Benchmark for FeS (P63/mmc)

Lattice constant c. Calculations give 5.095 Å with PBE. Measurements give 5.68 Å (diffraction).

Lattice constant a. Calculations give 3.332 Å with PBE. Experiment gives 3.43 Å (diffraction).

Volume. Calculations give 11.92 Å³/atom with PBE+D2, 12.08 Å³/atom with CHGNet 0.3.0 (machine-learned potential), 11.84 Å³/atom with PBEsol and 12.25 Å³/atom with PBE. In the lab it is 14.47 Å³/atom (diffraction).